Computed values

At the HSE06, of the electrons alone, at long wavelengths level, MgBAsO4 (Pnma, orthorhombic) shows a birefringence of 0.193 and a refractive index of 1.707.
At the HSE06, of the electrons alone, at long wavelengths level, Na2TiO3 (Imm2, orthorhombic) shows a birefringence of 0.253 and a refractive index of 1.772.
According to r2SCAN, of the electrons alone, CsLuF4 (Cmcm, orthorhombic) has a birefringence of 0.009 and a refractive index of 1.448.
At the r2SCAN, of the electrons alone, at long wavelengths level, PtP2I2 (P21/c) shows a birefringence of 0.225 and a refractive index of 2.758.
According to r2SCAN, of the electrons alone, at long wavelengths, BaPTe3 (P21/c, monoclinic) has a birefringence of 0.122 and a refractive index of 2.892.
At the r2SCAN, of the electrons alone level, SbSeI (antimony selenoiodide) (Pmn21, orthorhombic) shows a birefringence of 2.452 and a refractive index of 3.897.
At the HSE06, of the electrons alone, at long wavelengths level, CsIO3 (cesium iodate) (R3m, rhombohedral) shows a birefringence of 0.104 and a refractive index of 1.707.
According to r2SCAN, of the electrons alone, at long wavelengths, Na2PdS2 (Immm, orthorhombic) has a birefringence of 1.059 and a refractive index of 2.508.
At the r2SCAN, of the electrons alone level, K3CuI4 (I-43m, cubic) shows a birefringence of 0.000 and a refractive index of 1.875.
At the r2SCAN, of the electrons alone, at long wavelengths level, CaAs2O6 (P-31m, trigonal) shows a birefringence of 0.170 and a refractive index of 1.832. When CaAs2O6 (P-31m) is measured, the refractive index is 1.629 (at 589 nm, least principal value).
At the r2SCAN, of the electrons alone, at long wavelengths level, TlCuThSe3 (Cmcm, orthorhombic) shows a birefringence of 0.264 and a refractive index of 2.780.
According to r2SCAN, of the electrons alone, at long wavelengths, RbNaZrSe3 (C2/c, monoclinic) has a birefringence of 0.387 and a refractive index of 2.207.
According to r2SCAN, of the electrons alone, at long wavelengths, AgBiCdSe3 (Imm2, orthorhombic) has a birefringence of 1.189 and a refractive index of 4.478.
According to r2SCAN, of the electrons alone, Rb2HgSe2 (Pbam) has a birefringence of 0.405 and a refractive index of 1.987.
According to r2SCAN, of the electrons alone, Sr4BN3F2 (R-3m, rhombohedral) has a birefringence of 0.058 and a refractive index of 1.906.
At the r2SCAN, of the electrons alone, at long wavelengths level, LiPa3S8 (Amm2) shows a birefringence of 0.081 and a refractive index of 3.040.
At the r2SCAN, of the electrons alone level, 2H-cadmium iodide (P-3m1, trigonal) shows a birefringence of 0.180 and a refractive index of 2.202. Experiment gives CdI2 (phase not stated) a size of the birefringence of 0.3 (single crystal, at 400 nm, approximate, uniaxial negative, near absorption threshold) and a refractive index of 2.7 (at 600 nm).
At the HSE06, of the electrons alone, at long wavelengths level, ordered K1.5Na0.5SO4 (P-3m1, trigonal) shows a birefringence of 0.010 and a refractive index of 1.479. In experiments on it, the size of the birefringence is 0.006 (glaserite) and the refractive index is 1.491 (glaserite, at 589 nm, in the basal plane).
According to HSE06, of the electrons alone, at long wavelengths, NaBiTi2O6 (sodium bismuth titanate) (R3, rhombohedral) has a birefringence of 0.206 and a refractive index of 2.310. Measurements on NaBiTi2O6 (alloy, R3c) find a refractive index of 2.321 (film, transmission fringes).
At the r2SCAN, of the electrons alone, at long wavelengths level, LiNd3SiSe4S3 (P63, hexagonal) shows a birefringence of 0.002 and a refractive index of 2.657.
At the r2SCAN, of the electrons alone level, ordered W0.5Mo0.5O3 (Pm, monoclinic) shows a birefringence of 0.386 and a refractive index of 2.244.
At the r2SCAN, of the electrons alone, at long wavelengths level, K4HgP2 (R-3m, rhombohedral) shows a birefringence of 0.475 and a refractive index of 2.111.
According to r2SCAN, of the electrons alone, at long wavelengths, KCuTe (P63/mmc, hexagonal) has a birefringence of 0.806 and a refractive index of 2.555.
At the r2SCAN, of the electrons alone, at long wavelengths level, CsBOS (R3m, rhombohedral) shows a birefringence of 0.073 and a refractive index of 1.691.
At the r2SCAN, of the electrons alone, at long wavelengths level, ordered Na0.5Li0.5BeF3 (C2/c, monoclinic) shows a birefringence of 0.004 and a refractive index of 1.379.
At the r2SCAN, of the electrons alone, at long wavelengths level, BaMg2P2 (P-3m1, trigonal) shows a birefringence of 0.049 and a refractive index of 2.690.
At the r2SCAN, of the electrons alone, at long wavelengths level, CsNbB2O6 (Pmn21, orthorhombic) shows a birefringence of 0.055 and a refractive index of 1.814.
At the r2SCAN, of the electrons alone, at long wavelengths level, CsYZnSe3 (Cmcm, orthorhombic) shows a birefringence of 0.304 and a refractive index of 2.244.
At the r2SCAN, of the electrons alone level, CsLiTiSe3 (Cmc21, orthorhombic) shows a birefringence of 0.824 and a refractive index of 2.598.
According to r2SCAN, of the electrons alone, Ra2CaBr6 (P-62m) has a birefringence of 0.032 and a refractive index of 1.891.
According to r2SCAN, of the electrons alone, at long wavelengths, VSbO4 (vanadium antimonate) (C2/c, monoclinic) has a birefringence of 0.472 and a refractive index of 2.448.
At the r2SCAN, of the electrons alone, at long wavelengths level, YB3O6 (yttrium metaborate) (Pbcn, orthorhombic) shows a birefringence of 0.047 and a refractive index of 1.759.